formula & space group & system & experimental value & method & one-shot GW band gap [eV] \\
\hline
monoclinic GeP & C2/m & - & band gap 0.9 eV & derived from G₀W₀@r2SCAN & 1.21 \\
LuAs2P3 & P21/m & gap: G0W0, wavelength: 1064, thickness: 500 & - & derived from G₀W₀@r2SCAN & 0.61 \\